{"compound": "SrFe2Nb2O9", "space_group": "Aea2", "method": "PBE+U", "ΔH_f [eV atom⁻¹]": -2.63}
{"compound": "Mo2FeGe2", "space_group": "Pnnm", "method": "PBE", "ΔH_f [eV atom⁻¹]": 0.09}
{"compound": "TiNiAl2", "space_group": "Pmn21", "method": "PBEsol", "ΔH_f [eV atom⁻¹]": -0.44}
{"compound": "PbZn4S5", "space_group": "I-4m2", "method": "LDA", "ΔH_f [eV atom⁻¹]": -0.77}
{"compound": "YGaN2", "space_group": "P-4m2", "method": "PET-MAD-S 1.6 (machine-learned potential)", "ΔH_f [eV atom⁻¹]": -1.01}
{"compound": "sodium hydroxide (NaOH)", "space_group": "Pbcm", "method": "PBEsol+D3", "ΔH_f [eV atom⁻¹]": -1.50, "observed": "NaOH (rhombic, Cmcm): formation enthalpy -425 kJ/mol, or -1.47 eV/atom (298 K)"}
{"compound": "PdRuSi", "space_group": "P-62m", "method": "PET-OMat-S (machine-learned potential)", "ΔH_f [eV atom⁻¹]": -0.42}
{"compound": "GeSi5", "space_group": "P3m1", "method": "PBE", "ΔH_f [eV atom⁻¹]": 0.01}
{"compound": "In3AlAs2Bi2", "space_group": "Cm", "method": "PBE", "ΔH_f [eV atom⁻¹]": -0.12}
{"compound": "TaNbC2", "space_group": "P4/mmm", "method": "WC", "ΔH_f [eV atom⁻¹]": -0.70}
{"compound": "Pt2Ni2GeSi3", "space_group": "Pm", "method": "PBEsol", "ΔH_f [eV atom⁻¹]": -0.60}
{"compound": "ScYO3", "space_group": "R32", "method": "SevenNet-l3i5 (machine-learned potential)", "ΔH_f [eV atom⁻¹]": -3.49}
{"compound": "SrCaPt6O8", "space_group": "Pm-3", "method": "r²SCAN", "remark": "doubtful: it includes the strain energy of another functional's geometry", "ΔH_f [eV atom⁻¹]": -1.25}
{"compound": "Al4As3", "space_group": "R-3m", "method": "PBE", "ΔH_f [eV atom⁻¹]": -0.15}
{"compound": "K5AgS3", "space_group": "P-62m", "method": "r²SCAN", "remark": "doubtful: it includes the strain energy of another functional's geometry", "ΔH_f [eV atom⁻¹]": -0.97}
{"compound": "PdNiGe2", "space_group": "Pmn21", "method": "PBE", "remark": "doubtful: it includes the strain energy of another functional's geometry", "ΔH_f [eV atom⁻¹]": -0.32}
{"compound": "ordered HgSe0.75Te0.25", "space_group": "Pmm2", "method": "LDA", "ΔH_f [eV atom⁻¹]": -0.18}
{"compound": "MgZn5Se3Te3", "space_group": "P3m1", "method": "PBEsol", "ΔH_f [eV atom⁻¹]": -0.59}
{"compound": "zirconium germanate (ZrGeO4)", "space_group": "P-4m2", "method": "PBE", "ΔH_f [eV atom⁻¹]": -2.24}
{"compound": "rock-salt ZrC", "space_group": "Fm-3m", "method": "PBEsol", "ΔH_f [eV atom⁻¹]": -0.95, "observed": "formation enthalpy -196.65 kJ/mol (298 K)"}
{"compound": "MnFe3", "space_group": "P4/mmm", "method": "PW91", "remark": "doubtful: it includes the strain energy of another functional's geometry", "ΔH_f [eV atom⁻¹]": 0.08}
{"compound": "Sr2Ag2AsSb", "space_group": "P-6m2", "method": "PBEsol", "ΔH_f [eV atom⁻¹]": -0.78}
{"compound": "vacancy-ordered double perovskite rubidium hexachlorostannate", "space_group": "Fm-3m", "method": "PET-OMAD-S (machine-learned potential)", "ΔH_f [eV atom⁻¹]": -1.54, "observed": "formation enthalpy -1529 kJ/mol (powder, 298 K, solution calorimetry)"}
{"compound": "Ba2CeMoS6", "space_group": "P4/mmm", "method": "PET-OMat-S (machine-learned potential)", "ΔH_f [eV atom⁻¹]": -1.40}